We ran revPBE on intermetallic Li2CdPb [Fm-3m] and found that its mean atomic volume is 20.9 Å^3/atom. As measured, it has a volume of 18.71 Å³/atom (diffraction).

We ran vdW-DF-cx on CaAl2SnO6 (calcium aluminum tin oxide) [R32] (at 10 GPa) and found that its computed direct band gap is 1.346 eV.

When dibismuth triselenide (Bi2Se3) [Pnma] (at 6 GPa) is calculated with DFT-PBEsol, the computed direct band gap is 0.731 eV. As measured, Bi2Se3 (tetradymite, R-3m) at ambient pressure has a band gap of 0.27 eV (298 K).

We ran SevenNet-0+D3(BJ) (machine-learned potential) on Al2AsP [R3m] (+1% (11-20) biaxial strain) and found that its mean atomic volume is 21.7 Å^3/atom.